crystal, space group, system, method, calculated band-gap energy [eV], expt.
WP2, C2/m, +1% biaxial strain in the (010) plane, DFT (PBEsol), 0.00, "unstrained WP2 (Cmc21): band gap 0 eV (a metal, no gap)"
MgCdZn2O4 (magnesium cadmium zinc oxide), P3m1, "-2.25% biaxial strain in the (0001) plane, other dimensions held", DFT (PBEsol), 0.36, -